Sc2O2S (P-3m1) | r²SCAN (remark: without LO-TO splitting) | maximum zone-center phonon frequency (no LO-TO splitting): 521 cm-1
WNbFe (Imma, no. 74) | GGA-PBEsol | polycrystalline longitudinal elastic wave velocity v<sub>l</sub>: 4.969 km/s | v<sub>t</sub> (polycrystal): 2.306 km/s | elastic-constant Debye temperature T<sub>D</sub>: 316.6 K
Be2Zn2TeSe3 (Pm), +2% biaxial strain in the (100) plane | r²SCAN | longest Se–neighbour distance in the first coordination sphere: 2.521 Å | strain perpendicular to the (100) plane: -0.859 %
Ag<sub>5</sub>Si (Amm2, no. 38) | MS-B86bl | calculated E<sub>g</sub>: 0.0 eV
AgBiOSe (P4/nmm, no. 129), +1.5% biaxial strain in the (110) plane | r²SCAN | calculated E<sub>g</sub>: 0.7 eV [experiment: unstrained AgBiOSe (P4/nmm): band gap 0.95 eV (powder, diffuse reflectance)]
ScTiFeRe<sub>3</sub> (R3m, no. 160) | MACE-MPA-0 (machine-learned potential) | heat of formation: -0.2 eV atom⁻¹
Mn<sub>2</sub>Fe<sub>2</sub>PdPt (P2/m, no. 10) | HSE (remark: not the ground state) | N(E) within ~0.2 eV of E<sub>F</sub>: 0.384 states/eV per atom | spin polarisation near the Fermi level: -31.66 % | maximum site-projected spin moment: 4.150 μB
Mo<sub>5</sub>W (P4/mmm, no. 123) | GGA-PBEsol (remark: doubtful) | N(E) within ~0.2 eV of E<sub>F</sub>: 0.557 states/eV per atom
AuGaO2 (R-3m), at 5 GPa | r²SCAN+rVV10 | average volume per atom: 12 Å^3/atom
Na<sub>3</sub>BiS<sub>4</sub> (I-42m, no. 121) | HSE | calculated minimum direct band gap: 2.439 eV | polycrystalline shear modulus in the Voigt-Reuss-Hill approximation: 6.45 GPa | Hill-averaged Young's modulus: 17.65 GPa | elastic stiffness c11: 29.03 GPa | elastic stiffness c12: 19.33 GPa | elastic stiffness c13: 20.22 GPa
MoNi<sub>3</sub> (R-3m, no. 166) | HSE (remark: doubtful: the cell isn't fully relaxed) | average volume per atom: 12 Å^3/atom [experiment: MoNi3 (Pmmn): volume 11.90 Å³/atom (diffraction)]
RhAl (P2<sub>1</sub>3, no. 198) | r²SCAN-L | average volume per atom: 14 Å^3/atom
Na<sub>2</sub>PbSe<sub>2</sub>O<sub>8</sub> (R-3m, no. 166) | r²SCAN | m<sub>e</sub>*: 0.57 m_e
Mg<sub>2</sub>SnSiN<sub>4</sub> (I-42m, no. 121), -3% uniaxial strain along [100] | r²SCAN | strain energy per atom: 3.725 meV per atom | longitudinal stress in uniaxial tension (+) or compression (−): -3.109 GPa
LiAl<sub>2</sub>S<sub>3</sub>I (Cm, no. 8) | GGA-PBEsol | bulk modulus K: 31 GPa
LiKSO<sub>4</sub> (I-4, no. 82) | PBEsol+D3 | m<sub>e</sub>*: 0.59 m_e
VMo<sub>3</sub> (Immm, no. 71) | PET-MAD-S 1.6 (machine-learned potential) | heat of formation: -0.1 eV atom⁻¹
Ga2TeSe (R-3m), +1.5% shear strain between [11-20] and [1-100] | GGA-PBEsol | intrinsic resistivity at 300 K: 19 μΩ cm
NbRuNiAl (I-4m2, no. 119), at 4 GPa | GGA-PBEsol (remark: without LO-TO splitting) | maximum zone-center phonon frequency (no LO-TO splitting): 351 cm-1
CaInAlCl6 (P312) | r²SCAN | one-third of the trace of the high-frequency dielectric tensor: 2.988 | static refractive index n(0) averaged over directions: 1.729 | optical anisotropy Δn (n<sub>e</sub> − n<sub>o</sub>): 0.003
Pd3Cu5 (Cmmm), +0.8% uniaxial strain along [001] | GGA-PBEsol (remark: without LO-TO splitting) | maximum zone-center phonon frequency (no LO-TO splitting): 251 cm-1
CsSnCl<sub>2</sub>Br (Cm, no. 8) | SOGGA | v<sub>t</sub> (polycrystal): 1.149 km/s | elastic-constant Debye temperature T<sub>D</sub>: 117.2 K
Y2In3Ga3N8 (P3m1) | GGA-PBEsol | lowest q = 0 optical phonon frequency ν<sub>opt</sub> (minus sign if imaginary): 29.13 cm-1
Sr<sub>4</sub>CdHgAs<sub>4</sub> (Cm, no. 8), +0.5% biaxial strain in the (001) plane | r²SCAN | average volume per atom: 29 Å^3/atom
rock-salt BaO (Fm-3m, no. 225), +0.5% biaxial strain in the (001) plane | GGA-PBEsol (remark: doubtful: two programs disagree under PBEsol) | lowest q = 0 optical phonon frequency ν<sub>opt</sub> (minus sign if imaginary): 80.09 cm-1
MoW<sub>2</sub>N<sub>6</sub> (C222, no. 21), at 1.5 GPa | r²SCAN | unit-cell parameter a: 5.778 Å | unit cell dimension b: 9.982 Å | unit-cell parameter c: 6.363 Å | mass density: 4.956 g cm⁻³ | mean nearest-neighbour distance: 1.833 Å | minimum distance from Mo to its nearest neighbors: 1.830 Å
LaCu<sub>2</sub>P<sub>2</sub> (P-3m1, no. 164) | SCAN+rVV10 | average volume per atom: 18 Å^3/atom
BaCa2SeO6 (R-3), +1% biaxial strain in the (0001) plane | GGA-PBEsol | average volume per atom: 14 Å^3/atom
AgInSSe (I2<sub>1</sub>2<sub>1</sub>2<sub>1</sub>, no. 24) | r²SCAN | heat of formation: -0.6 eV atom⁻¹
InTe (R-3m, no. 166) | LDA (remark: doubtful: the gap is so narrow that the bands may be crossed or inverted) | calculated minimum direct band gap: 0.085 eV [experiment: InTe (tetragonal TlSe-type, I4/mcm): band gap 0.4 eV (77 K, scanning tunnelling spectroscopy)]
CsPbInCl6 (P312) | MS1 (remark: doubtful) | directionally averaged hole effective mass (harmonic mean): 9.048 m_e
Zn5SSe3Te (R3m) | r²SCAN+rVV10 | directionally averaged hole effective mass (harmonic mean): 0.316 m_e